SnGa$_2$O$_4$ (Ama2, No. 40) | GFN1-xTB (tight binding) (remark: doubtful: it relaxed to a cell whose proportions differ from the given one's by over 8%) | volume: 13 Å³ per atom
Ga$_3$Al$_3$N$_4$As$_2$ (Pmm2, No. 25), +2% uniaxial deformation along [010] | r²SCAN | volume: 14 Å³ per atom
Rb2AgInBr6 (Fm-3m), -1.2% biaxial strain in the (001) plane | GGA-PBEsol | volume: 32 Å³ per atom
Ti2Ru3Al3 (P-4m2), -0.8% biaxial strain in the (100) plane | GGA-PBE | volume: 15 Å³ per atom
Ta (Im-3m) | LAK | volume: 19 Å³ per atom [measured: volume 18.06 Å³/atom (diffraction)]
ordered Cd$_{0.5}$Zn$_{0.5}$Te (P$\bar{4}$m2, No. 115) | GGA-PBEsol | volume: 31 Å³ per atom
3R-LaCuO$_2$ | r²SCAN | volume: 18 Å³ per atom [measured: volume 18.10 Å³/atom (diffraction)]
ordered Sc$_{0.5}$Al$_{0.5}$N (C2/m, No. 12), +1% equibiaxial strain in (001) | CHGNet 0.3.0 (machine-learned potential) | volume: 10 Å³ per atom
BiCuSeO (P4/nmm), at 2.5 GPa | r²SCAN | volume: 17 Å³ per atom
AlZn (P4/mmm, No. 123) | LDA | volume: 15 Å³ per atom
WMoSe$_2$Te$_2$ (P$\bar{6}$m2, No. 187), +0.75% equibiaxial strain in (0001) | r2SCAN+D3(BJ) | volume: 23 Å³ per atom
NbMoCo$_4$ (F$\bar{4}$3m, No. 216) | SevenNet-0 (machine-learned potential) | volume: 12 Å³ per atom